Simulation summary

Crystal & Symmetry & Case & Theory & Remark & Result & observed \\
\hline
cubic perovskite BiAlO3 & Pm-3m & at 4 GPa & HSE06@PBE & - & calculated energy band gap 3.05 eV & - \\
BiBa$_6$Na$_2$AsO$_{12}$ & R$\bar{3}$, no. 148 & - & MACE-MPA-0+D3(BJ) (machine-learned potential) & - & Hill shear modulus 40.53 GPa; Young's modulus E in the Hill approximation 103.4 GPa; C$_{11}$ 137.5 GPa; C$_{12}$ 58.13 GPa; C$_{13}$ 40.88 GPa; C$_{33}$ 138.2 GPa & - \\
InZn$_2$AgSe$_4$ & Pm, no. 6 & -3.6% isotropic strain within the (001) plane & DFT (LDA) & - & longest In–X distance (X = first-shell neighbor) 2.591 Å; lattice strain perpendicular to the (001) planes 4.166 % & - \\
Ge$_7$Si$_9$ & Pm, no. 6 & (010) biaxial strain, ε$_∥$ = +2.4%, ε$_⊥$ = 0 & GFN1-xTB (tight binding) & - & calculated smallest direct gap 0.170 eV & - \\
CoMgO$_2$ & Cm, no. 8 & -1% isotropic strain within the (100) plane & DFT-PBE & - & longest Co–X distance (X = first-shell neighbor) 2.001 Å; lattice strain perpendicular to the (100) planes 1.069 % & - \\
TiC (titanium carbide) & P3m1, no. 156 & - & r²SCAN+rVV10 & - & DOS near E$_F$ (about ±0.2 eV) 0.500 states/eV per atom & - \\
Sn$_2$NiAuAg$_4$ & P$\bar{4}$m2, no. 115 & - & PET-OMat-S (machine-learned potential) & without LO-TO splitting & highest Γ-point phonon frequency 145 1/cm & - \\
ScBN$_2$ & P3m1, no. 156 & in the AlBN$_2$ lattice & PET-OMAD-S (machine-learned potential) & - & C$_{11}$ 263.9 GPa; C$_{12}$ 284.4 GPa; C$_{13}$ 355.2 GPa; C$_{33}$ 599.7 GPa; C$_{44}$ -610.3 GPa & - \\
TiZrV$_2$N$_4$ & Pmm2, no. 25 & - & DFT-r2SCAN & doubtful: it includes the strain energy of another functional's geometry & E$_{form}$ -1.50 eV per atom & - \\
Sr2MnS4 & I4/mmm & +3.6% biaxial strain in the (001) plane & PET-OMat-S (machine-learned potential) & - & energy relative to the unstrained structure 14.99 meV atom⁻¹; direction-averaged in-plane stress σ$_{ip}$ (positive for tension) 2.728 GPa & - \\
IrW$_3$Ti$_4$Si$_8$ & Pm, no. 6 & +1% [010] uniaxial strain & DFT-r2SCAN & - & DOS near E$_F$ (about ±0.4 eV) 0.587 states/eV per atom; energy relative to the unstrained structure 0.566 meV atom⁻¹; uniaxial stress σ (positive in tension) 0.802 GPa & - \\
Bi$_2$Ga$_2$CaBa & P2/m, no. 10 & - & DFT-PBEsol & - & E$_{form}$ -0.55 eV per atom & - \\
Cr$_2$ThSi$_2$ & I4/mmm, no. 139 & +2% isotropic strain within the (001) plane & DFT-PBEsol & - & DOS near E$_F$ (about ±0.2 eV) 0.684 states/eV per atom; maximum spin magnetic moment on a single atom 2.153 μ_B; energy relative to the unstrained structure 6.315 meV atom⁻¹; direction-averaged in-plane stress σ$_{ip}$ (positive for tension) 3.597 GPa & Cr2ThSi2 (I4/mmm): ordered moment = 1.2 μB (for Cr, give or take 0.15, at 1.5 K, by neutron diffraction, on a powder) \\
HfCaO$_2$I$_2$ & P4mm, no. 99 & at a pressure of 2 GPa & PBE+D3(BJ) & - & calculated smallest direct gap 2.316 eV & - \\
TiSiC2 & P3m1 & - & DFT-PBEsol & - & Hill shear modulus 80.56 GPa; Young's modulus E in the Hill approximation 211.9 GPa; C$_{11}$ 345.2 GPa; C$_{12}$ 112.7 GPa; C$_{13}$ 111.6 GPa & - \\
VZrSe$_2$Te$_2$ & - & 2D form & WC & doubtful & DOS near E$_F$ (about ±0.2 eV) 0.557 states/eV per atom & - \\
TiHfSr$_2$O$_6$ & P4mm, no. 99 & - & SevenNet-l3i5 (machine-learned potential) & - & E$_{form}$ -3.24 eV per atom & - \\
Mo$_3$Ti & R$\bar{3}$m, no. 166 & - & DFT-PBEsol & - & mean ρ$_0$ × λ over crystal directions 6.606 10⁻¹⁶ Ω m²; in-plane ρλ product 7.753 10⁻¹⁶ Ω m²; c-axis resistivity–mean free path product 5.098 10⁻¹⁶ Ω m²; Poisson's ratio from the Hill-averaged bulk and shear moduli 0.341; v$_L$ (polycrystal) 6.175 km s⁻¹; transverse wave speed c$_T$ in a polycrystalline solid 3.034 km s⁻¹ & - \\
B5P3N2 & R3m & - & GFN1-xTB (tight binding) & - & incompressibility 225 GPa & - \\
AlGaAs$_2$ & Cm, no. 8 & +0.8% isotropic strain within the (100) plane & GFN1-xTB (tight binding) & - & average volume per atom 23.1 A^3/atom & - \\
CsLi6BiO6 & R-3m & - & MACE-MPA-0 (machine-learned potential) & without LO-TO splitting & highest Γ-point phonon frequency 551 1/cm & - \\
TiBr$_3$ (titanium tribromide) & - & 2D form, biaxial in-plane strain ε = +0.75% & DFT-HSE06 & - & total magnetic moment per atom 0.25 μB per atom & - \\
Nb$_3$CP$_2$ & R32, no. 155 & - & PET-OMat-S (machine-learned potential) & - & incompressibility 199 GPa & - \\
AlGa$_3$Sc$_4$N$_8$ & Pm, no. 6 & - & DFT (LDA) & doubtful & harmonic mean of the directional hole effective masses 1.669 m0 & - \\